Crystal & Symmetry & Case & Functional & Remark & Result & lab value \\
\hline
HfMn$_{2}$Zn$_{3}$ & P4/mmm, no. 123 & on the lattice of HfTi2Zn3 & HSE06 & - & electronic DOS in a window of about ±0.2 eV centered on the Fermi energy 0.364 states/eV per atom; spin polarisation of the electronic states near the Fermi level -2.28 %; C13 74.20 GPa; C33 123.4 GPa; C44 83.83 GPa; highest spin moment of any atom 4.327 μ_B & - \\
Hf$_{3}$VS$_{4}$Se$_{4}$ & P$\bar{3}$m1, no. 164 & - & LDA & - & total magnetic moment per atom 0.00 Bohr magnetons per atom & - \\
MoSn$_{2}$S$_{2}$Se$_{4}$ & C2/m, no. 12 & - & rev-vdW-DF2 & doubtful & spin polarisation of the electronic states near the Fermi level 18.76 % & - \\
In$_{5}$AlN$_{4}$P$_{2}$ & P3m1, no. 156 & - & PBEsol & - & E$_{form}$ -0.08 eV atom⁻¹ & - \\
Li$_{7}$Mn$_{5}$O$_{12}$ & P2/m, no. 10 & -3% biaxial strain in the (100) plane, other dimensions held & PBEsol & - & calculated band-gap energy 0.00 eV & - \\
Ir$_{3}$Co$_{4}$ & Imm2, no. 44 & - & PBEsol & not the ground state & total magnetic moment per atom 0.73 Bohr magnetons per atom & - \\
ZrTi$_{3}$B$_{2}$ & P$\bar{1}$, no. 2 & +1.5% biaxial strain in the (100) plane & MN15-L & - & electronic DOS in a window of about ±0.4 eV centered on the Fermi energy 0.668 states/eV per atom & - \\
InScN$_{2}$ & P$\bar{3}$m1, no. 164 & - & LDA & - & volume per atom 13.6 Å³/atom & - \\
ZnSiO3 & R-3c & - & PBE0 & - & calculated direct gap E$_{g}$,dir 6.515 eV & - \\
Ti$_{8}$Re & I4/mmm, no. 139 & - & HSE12s & - & calculated band-gap energy 0.00 eV & - \\
TaMoIrRh & Pmmm, no. 47 & - & HSE06 & - & E$_{form}$ -0.51 eV atom⁻¹ & - \\
Sb$_{4}$TeSe$_{3}$Cl$_{4}$ & P3m1, no. 156 & on the lattice of Sb4TeSe3Br4 & TPSSh & - & calculated band-gap energy 1.76 eV & - \\
D019 WCo3 & P63/mmc & +1.6% biaxial strain in the (10-10) plane & HSE06 & - & total magnetic moment per atom 0.79 Bohr magnetons per atom & - \\
TiS & P-6m2 & at 4 GPa & r2SCAN & - & volume per atom 14.5 Å³/atom & TiS (R-3m) at ambient pressure: volume = 14.86 Å³/atom (diffraction) \\
Ta$_{2}$Hf$_{3}$CrN$_{6}$ & C2/m, no. 12 & - & PBEsol & - & volume per atom 10.8 Å³/atom & - \\
SrPtCuGa$_{2}$ & P4/nmm, no. 129 & +1% biaxial strain in the (001) plane & PET-MAD-S 1.6 (machine-learned potential) & - & ΔE vs. the undeformed cell 1.017 meV/atom; mean in-plane stress σ$_{∥}$ (positive = tensile) 0.833 GPa & - \\
BaSi7P10 & P1 & - & PBEsol & - & volume per atom 20.1 Å³/atom & - \\
Fe$_{4}$PtNi & P6/mmm, no. 191 & +2% biaxial strain in the (0001) plane & r2SCAN+rVV10 & doubtful & ΔE vs. the undeformed cell 12.62 meV/atom; mean in-plane stress σ$_{∥}$ (positive = tensile) 7.925 GPa & - \\
CrAu$_{5}$ & C2/m, no. 12 & -1% uniaxial strain along [001] & PBEsol+DMFT & - & maximum PM-phase persistent d-shell moment 4.414 μ_B; largest instantaneous d-shell magnetic moment 4.485 μ_B & - \\
CrOCl & - & sheet, -1% uniaxial strain in its plane, at right angles to a shortest lattice vector & PBEsol & - & total magnetic moment per atom 1.00 Bohr magnetons per atom & - \\
Cd$_{5}$CuO$_{6}$ & P31m, no. 157 & - & TASK & - & electronic DOS in a window of about ±0.4 eV centered on the Fermi energy 0.225 states/eV per atom; spin polarisation of the electronic states near the Fermi level -92.51 %; highest spin moment of any atom 0.690 μ_B & - \\
Ca$_{2}$Si$_{3}$O$_{8}$ & C2/m, no. 12 & +1% biaxial strain in the (001) plane & r2SCAN & - & median optical transition energy 13.06 eV; ΔE vs. the undeformed cell 1.347 meV/atom; mean in-plane stress σ$_{∥}$ (positive = tensile) 2.338 GPa & - \\
Pb4SbAsBr2 & I-4m2 & +1.5% biaxial strain in the (001) plane & HSE06 & doubtful: the gap is so narrow that the bands may be crossed or inverted & calculated band-gap energy 0.08 eV & - \\
LaRuGe & P4/nmm, no. 129 & - & AM05 & - & electronic DOS in a window of about ±0.2 eV centered on the Fermi energy 0.778 states/eV per atom & - \\